Compound  Symmetry  Case  Method  Atomic volume [Å³/atom]  measured
ThCr2Si2-type BaRu$_2$As$_2$  I4/mmm, no. 139  -  SCAN  21.2  -
InP  -  -  r²SCAN+SOC  25.7  volume 25.03 Å³/atom (diffraction)
YScCu2  Fm-3m  -  DFT-PBE  19.2  -
GaAs  -  P = 2 GPa  DFT (LDA)  21.8  GaAs (F-43m) at ambient pressure: volume 22.59 Å³/atom (diffraction)